Simulation summary

- lead oxymolybdate (C2/m), +2% uniaxial strain parallel to [010]: DFT-PBE computed bandgap energy 3.03 eV; vs experiment: unstrained Pb2MoO5 (C2/m): band gap = 4.25 eV (single crystal, optical absorption edge)
- HgIr₄Mn₂Ge (R3̄m), (0001) plane strained biaxially by +1.5%: DFT-PBEsol computed bandgap energy 0.00 eV
- SnZrBa₂O₆ (P4/mmm): r²SCAN0 computed bandgap energy 5.87 eV; vs experiment: BaZr0.5Sn0.5O3 (alloy, Pm-3m): band gap = 4.2 eV (UV-vis diffuse reflectance at room temperature)
- FeIrCTe (Pmn2₁): DFT-HSE06 computed bandgap energy 0.00 eV
- TiHfSi₂C₄ (P3m1), (0001) plane strained biaxially by +3%: B3LYP computed bandgap energy 2.45 eV
- SiGe₇ (P3m1), -3% uniaxial strain parallel to [0001]: PBE0 (remark: doubtful: the step to a band edge, which was taken from another method's bands, may not hold here) computed bandgap energy 0.66 eV
- GeSiO4 (Cmmm), +2.4% uniaxial strain along [001], other dimensions held: HSE06@PBE computed bandgap energy 4.58 eV
- AlTh (Cmcm): DFT-PBEsol computed bandgap energy 0.00 eV
- Sc₂YN₃ (P3̄m1), +1.6% uniaxial strain parallel to [11̄00]: DFT-HSE06 (remark: doubtful: the step to a band edge, which was taken from another method's bands, may not hold here) computed bandgap energy 0.89 eV
- AlBiSc₂O₆ (R3): DFT-HSE06 computed bandgap energy 4.00 eV
- ScAuAsCl (P3m1), keeping the AuInAsCl lattice: DFT (LDA) computed bandgap energy 0.00 eV
- Si₄Ge₃ (C2/m): revPBE computed bandgap energy 0.00 eV
- AlBNP (P6̄m2), +2% equibiaxial strain in (0001), other strain components zero: HSE06@PBE computed bandgap energy 0.49 eV
- Co₇Ir (P6̄m2), (0001) plane strained biaxially by +3%: DFT-PBE computed bandgap energy 0.00 eV
- monoclinic GaInO₃, -1.5% uniaxial strain parallel to [010]: HSE06@PBE computed bandgap energy 3.39 eV; vs experiment: unstrained GaInO3 (β-Ga2O3 type, C2/m): band gap = 3.3 eV (approximate)
- VZn2Al (P4/mmm), -3% biaxial strain in the (100) plane: DFT (LDA) computed bandgap energy 0.00 eV
- Ru₂MoTiSi₂ (Pmc2₁): DFT-PBE computed bandgap energy 0.00 eV
- marcasite FeS2 (Pnnm): DFT-r2SCAN computed bandgap energy 1.30 eV
- wurtzite gallium monophosphide (P6₃mc): GW (G0W0@PBE) computed bandgap energy 2.13 eV; vs experiment: GaP (wurtzite, P63mc): band gap = 2.13 eV (nanostructure, 4 K)
- aluminium arsenide: DFT (LDA) computed bandgap energy 1.62 eV; vs experiment: band gap = 2.2 eV (298 K)
- cubic perovskite CsCaBr3 (Pm-3m): DFT-PBE computed bandgap energy 4.39 eV
- Ni₃PtSi₄ (Pm), -2.4% equibiaxial strain in (001), other strain components zero: PW91 computed bandgap energy 0.00 eV
- Al₂BiScO₆ (P3̄m1): DFT-PBE computed bandgap energy 1.99 eV
- KBe2BO3F2 (R32), at 10 GPa: DFT-PBEsol computed bandgap energy 7.87 eV; vs experiment: KBe2BO3F2 (R32) at ambient pressure: optical gap = 8.43 eV (UV absorption edge)
- PbSb2O6-type SrSb2O6 (P-31m): HSE06@PBE computed bandgap energy 4.46 eV; vs experiment: band gap = 5.0 eV (powder, optical)
- BiNi₂LaSi (I4mm), keeping the LaNi₂SnSi lattice: DFT-PBE computed bandgap energy 0.00 eV
- wurtzite InP (P63mc): DFT-PBE computed bandgap energy 0.50 eV; vs experiment: InP (P63mc): band gap = 1.42 eV (nanostructure, 300 K, photoluminescence)
- zinc monoselenide: TPSS computed bandgap energy 1.44 eV; vs experiment: band gap = 2.7 eV (bulk)
- SnGe₂O₆ (C222), under 8 GPa pressure: DFT-r2SCAN computed bandgap energy 1.99 eV
- wurtzite gallium(III) antimonide, under 2 GPa pressure: DFT-HSE06 computed bandgap energy 0.83 eV; vs experiment: GaSb (P63mc): band gap = 0.84 eV (nanostructure, monochromated valence EELS onset)
- rock-salt CsF (Fm-3m), at 3 GPa: HSE06@PBE computed bandgap energy 7.55 eV; vs experiment: CsF (Fm-3m) at ambient pressure: band gap = 9.9 eV
- MgZn2O3 (P3m1): HSE06@PBE computed bandgap energy 3.09 eV; vs experiment: MgZn2O3 (alloy, P63mc): band gap = 3.99 eV (film, optical transmission)